Simulation summary

tantalum tungsten carbide (TaW3C4) [Pmm2], oxygen substituting for carbon (next to 2 Ta and 4 W), substituted fraction x = 1/16 by GGA-PBEsol => length of lattice vector a 2.920 Å, unit-cell parameter b 5.700 Å, unit cell dimension c 5.064 Å, average of the 6 shortest interatomic distances from the doping site 2.235 Å, per-atom volume change ΔV/V_0 -0.176 %
Al3As2Sb [Imm2] by GGA-PBEsol => length of lattice vector a 4.134 Å, unit-cell parameter b 12.39 Å, unit cell dimension c 5.835 Å, theoretical density 3.918 g/cm³, mean nearest-neighbour distance 2.492 Å, minimum interatomic distance 2.464 Å
hafnium zirconium nitride (HfZr3N4) [R-3m] by GGA-PBEsol => length of lattice vector a 3.205 Å, unit cell dimension c 31.51 Å
potassium nickel selenide (KNi2Se2) [I4/mmm], rubidium substituting for potassium, substituted fraction x = 1/5 by GGA-PBEsol => length of lattice vector a 3.876 Å, average of the 20 shortest interatomic distances from the doping site 3.621 Å, per-atom volume change ΔV/V_0 1.524 %
kesterite ZnCu2GeSe4 by GGA-PBEsol => length of lattice vector a 5.580 Å, unit cell dimension c 11.05 Å [expt.: a = 5.61 Å (X-ray diffraction)]
RuVF6Cl2 [Fm-3m], Ta substituting for Ru, 1 in 4 by GGA-PBE (remark: doubtful: the cells may be in different spin or electronic states, so their differences needn't come from the stated change) => length of lattice vector a 8.084 Å, average of the 6 shortest interatomic distances from the doping site 1.946 Å, per-atom volume change ΔV/V_0 2.639 %
Sn2GeSi [C2/m] by GGA-PBE => length of lattice vector a 8.567 Å, unit-cell parameter b 8.687 Å, unit cell dimension c 6.181 Å, theoretical density 4.883 g/cm³, mean nearest-neighbour distance 2.559 Å, conventional-cell β 90.07 deg
lithium niobium oxide (LiNbO2) [Cmcm], nitrogen substituting for oxygen, 25% N doping, -1% biaxial strain in the (11-20) plane by GGA-PBEsol => length of lattice vector a 2.964 Å, unit-cell parameter b 4.958 Å, unit cell dimension c 10.29 Å, average of the 6 shortest interatomic distances from the doping site 2.079 Å, per-atom volume change ΔV/V_0 2.091 %
Ti3TaSi3Ge [Pmm2], zirconium substituting for titanium (site 2 of 3), -1.2% biaxial strain in the (001) plane (indexed on the ordered cell), 8.33% Zr doping by GGA-PBEsol => length of lattice vector a 3.533 Å, unit-cell parameter b 4.367 Å, unit cell dimension c 7.662 Å, average of the 12 shortest interatomic distances from the doping site 2.825 Å, per-atom volume change ΔV/V_0 0.716 %
Ba [Im-3m] by GGA-PBEsol => length of lattice vector a 4.886 Å [expt.: a = 5.019 Å (cubic)]
tantalum vanadium nitride (Ta2VN3) [P-6], niobium substituting for tantalum (6-fold site), 8.33% Nb doping, -2.25% biaxial strain in the (0001) plane by DFT-LDA => length of lattice vector a 4.943 Å, unit cell dimension c 2.831 Å, average of the 6 shortest interatomic distances from the doping site 2.103 Å, per-atom volume change ΔV/V_0 -0.050 %
yttrium scandium indium nitride (Y2Sc3In2N7) [Imm2], lead substituting for indium (site 1 of 2), substituted fraction x = 1/4 by GGA-PBE => length of lattice vector a 3.344 Å, unit-cell parameter b 4.726 Å, unit cell dimension c 23.28 Å, average of the 6 shortest interatomic distances from the doping site 2.495 Å, per-atom volume change ΔV/V_0 1.973 %
chromium manganese selenide (CrMnSe2) [P-3m1] by GGA-PBE (remark: not the ground state) => length of lattice vector a 3.801 Å, unit cell dimension c 5.902 Å, theoretical density 5.955 g/cm³, mean nearest-neighbour distance 2.630 Å, minimum interatomic distance 2.615 Å
ε-CoSi, indium substituting for silicon, substituted fraction x = 1/16 by GGA-PBEsol => length of lattice vector a 4.428 Å, average of the 13 shortest interatomic distances from the doping site 2.623 Å, per-atom volume change ΔV/V_0 2.847 %
tungsten molybdenum oxide (WMoO6) [P4mm] by GGA-PBE => length of lattice vector a 5.324 Å, unit cell dimension c 4.077 Å
Hf2CSn MAX phase [P63/mmc], N substituting for C, 25% N by r2SCAN meta-GGA => length of lattice vector a 3.311 Å, unit cell dimension c 14.39 Å, average of the 6 shortest interatomic distances from the doping site 2.267 Å, per-atom volume change ΔV/V_0 -1.091 %
scandium gallium aluminum nitride (ScGaAl2N4) [Cm] by GGA-PBE => length of lattice vector a 11.86 Å, unit-cell parameter b 3.244 Å, unit cell dimension c 5.619 Å, theoretical density 3.919 g/cm³, mean nearest-neighbour distance 1.934 Å, conventional-cell β 118.3 deg
RbLiO [P63/mmc], Ni substituting for Li, 1 in 8 by DFT-LDA => length of lattice vector a 3.398 Å, unit cell dimension c 8.650 Å, average of the 3 shortest interatomic distances from the doping site 1.972 Å, per-atom volume change ΔV/V_0 0.699 %
tantalum molybdenum rhenium sulfide (TaMo2ReS8) [Pmm2] by r2SCAN+D3(BJ) => length of lattice vector a 3.236 Å, unit-cell parameter b 11.97 Å, unit cell dimension c 5.558 Å
intermetallic MnPtGa [P63/mmc] by DFT-LDA => length of lattice vector a 4.257 Å, unit cell dimension c 5.247 Å [expt.: a = 4.331, c = 5.574 Å (300 K, neutron powder diffraction)]
InGaPAs [R3m] by GGA-PBEsol => length of lattice vector a 4.068 Å, unit cell dimension c 20.14 Å
WNbS2Se2 [P-6m2] by PBE+D3(BJ) => length of lattice vector a 3.291 Å, unit cell dimension c 12.30 Å, theoretical density 7.182 g/cm³, mean nearest-neighbour distance 2.501 Å, average distance between Nb and its 6 nearest neighbours 2.465 Å
GaTlPAs [Pmm2] by GGA-PBEsol => length of lattice vector a 4.081 Å, unit-cell parameter b 4.123 Å, unit cell dimension c 5.883 Å
indium gallium aluminum nitride (In2Ga3AlN6) [Cm] by GGA-PBEsol => length of lattice vector a 17.16 Å, unit-cell parameter b 3.276 Å, unit cell dimension c 5.673 Å
La2C2IBr, ultrathin sheet by GGA-PBEsol => length of lattice vector a 4.064 Å, unit-cell parameter b 7.456 Å, mean nearest-neighbour distance 2.314 Å, thickness between the outermost atoms 7.089 Å, average C nearest-neighbor distance 1.323 Å
Nb3AsP2 [Cm] by GGA-PBEsol => length of lattice vector a 11.86 Å, unit-cell parameter b 3.356 Å, unit cell dimension c 10.09 Å, theoretical density 7.162 g/cm³, mean nearest-neighbour distance 2.528 Å, conventional-cell β 106.4 deg
magnesium zinc oxide (MgZnO2) [P3m1], gallium substituting for zinc (site 2 of 2), 25% Ga-doped by GGA-PBE => length of lattice vector a 3.324 Å, unit cell dimension c 10.44 Å, average of the 4 shortest interatomic distances from the doping site 2.008 Å, per-atom volume change ΔV/V_0 1.696 %
HgCd2SeTe2 [Imm2] by r2SCAN meta-GGA => length of lattice vector a 4.561 Å, unit-cell parameter b 4.561 Å, unit cell dimension c 19.18 Å, theoretical density 6.324 g/cm³, mean nearest-neighbour distance 2.762 Å, average distance between Se and its 4 nearest neighbours 2.705 Å
copper indium oxide (CuInO2) [P63/mmc], tin substituting for indium, 12.5% Sn doping, -3.6% biaxial strain in the (0001) plane by GGA-PBEsol => length of lattice vector a 3.181 Å, unit cell dimension c 11.86 Å, average of the 6 shortest interatomic distances from the doping site 2.100 Å, per-atom volume change ΔV/V_0 0.575 %
titanium cobalt silicide (TiCoSi) [P-62m] by GGA-PBEsol => length of lattice vector a 5.964 Å, unit cell dimension c 3.687 Å
alpha-quartz BeF2 [P3121] by r2SCAN meta-GGA (remark: doubtful) => length of lattice vector a 4.670 Å, unit cell dimension c 5.136 Å, mean nearest-neighbour distance 1.546 Å, minimum interatomic distance 1.546 Å [expt.: a = 4.75, c = 5.188 Å (quartz type)]
intermetallic FeCoNi [I4mm], zinc substituting for nickel, 20% Zn-doped by GGA-PBEsol => length of lattice vector a 2.462 Å, unit cell dimension c 10.67 Å, average of the 12 shortest interatomic distances from the doping site 2.507 Å, per-atom volume change ΔV/V_0 1.086 %